DFT results

DFT-PBEsol predicts that MgV2O6 in C2/m (-2.4% uniaxial strain along [100]) (remark: doubtful: a label or description may not fit the structure that was computed) has a volume of 12.9 Å³ per atom. Experiment gives unstrained MgV2O6 (C2/m) a volume of 11.28 Å³/atom (diffraction).